DFT results

When MoHfN2 (No. 156) is calculated with MACE-MPA-0 (machine-learned potential), the bulk modulus K is 273 GPa.

We ran DFT (PBEsol) on a sheet of ZrPtS2Se2 (+0.75% biaxial strain in its plane) and found that its electron band mass is 0.41 m₀.

We ran SCAN on Hf3SSe5 (No. 146) (-1% isotropic strain within the (0001) plane) and found that its calculated Eg^dir is 1.497 eV.

We ran rVV10 on SnPb2I6 (No. 164) and found that its formation energy from the elements is -0.96 eV atom⁻¹.

We ran PBEsol+SOC on GeSc2SeTe3 (Imm2) (remark: doubtful: the gap is so narrow that the bands may be crossed or inverted) and found that its calculated band gap is 0.13 eV.

When an ultrathin sheet of SnMoSSe3 is calculated with r²SCAN+SOC, the density of states within about 0.2 eV of the Fermi energy is 0.343 states/eV per atom.

When fcc Co is calculated with DFT (PBEsol), the average volume per atom is 10.4 Å³/atom. In experiments on it, the volume is 11.13 Å³/atom (291 K, diffraction).

We ran DFT (PBEsol) on TaYO4 (No. 115) and found that its average volume per atom is 11.3 Å³/atom. As measured, TaYO4 (P2/c) has a volume of 12.22 Å³/atom (diffraction).